Computed values

Measurements on unstrained ZnGeN2 (Pna21) find a band gap of 3.42 eV (powder). Within r2SCAN meta-GGA, orthorhombic ZnGeN2 (Pna2_1) (+2.25% uniaxial strain along [100]) is found to have a calculated E_g^dir of 2.197 eV. Mg3S2Te (P-3m1) was studied in HSE06 hybrid DFT, where its calculated E_g^dir equals 1.749 eV. Pb2CdSnSe4 (R3m) was studied in r2SCANh, where its calculated E_g^dir equals 0.862 eV. Within HSE06+D3(BJ), S (C2/c) is found to have a calculated E_g^dir of 2.980 eV. Within evGW@r2SCAN, SiGe3N4O2 (P1) (+4.5% biaxial strain in the (001) plane) is found to have a calculated E_g^dir of 5.476 eV. PbHfS3 (Pm-3m) was studied in DFT (PBEsol), where its calculated E_g^dir equals 0.870 eV. As measured, LaCuSO (P4/nmm) has a band gap of 3.1 eV. Within LDA+U, LaCuSO (R3m) is found to have a calculated E_g^dir of 2.656 eV. Rb2PbGe2Te4 (C2/m) was studied in HSE06 hybrid DFT, where its calculated E_g^dir equals 1.362 eV. PbZn3S4 (R3m) was studied in DFT-LDA, where its calculated E_g^dir equals 1.136 eV. Within HSE06 hybrid DFT, Al3B2As5 (I-4m2) is found to have a calculated E_g^dir of 1.273 eV and a hole eff. mass (directional harmonic avg.) of 0.284 m_e. CuHg2AlTe4 (Pmn21) (-2% uniaxial strain along [100]) was studied in HSE06 hybrid DFT, where its calculated E_g^dir equals 0.900 eV and its median optical transition energy E_med equals 4.201 eV. PbMgSe2 (P4/mmm) was studied in M06-SX (remark: doubtful: the gap is so narrow that the bands may be crossed or inverted), where its calculated E_g^dir equals 0.672 eV. Ba4Mg4AsP3O2 (Amm2) (-4.5% biaxial strain in the (010) plane) was studied in r2SCAN meta-GGA, where its calculated E_g^dir equals 0.274 eV. Within HSE06 hybrid DFT, Hg2Zn3Se4Te (R3m) (at 4 GPa) is found to have a calculated E_g^dir of 0.808 eV. Within r2SCAN meta-GGA, CaTiNb2O8 (I-4m2) is found to have a calculated E_g^dir of 2.206 eV. As measured, CaS (Fm-3m) has a smallest direct gap of 5.3 eV. Within DFT-LDA, rock salt CaS is found to have a calculated E_g^dir of 2.980 eV.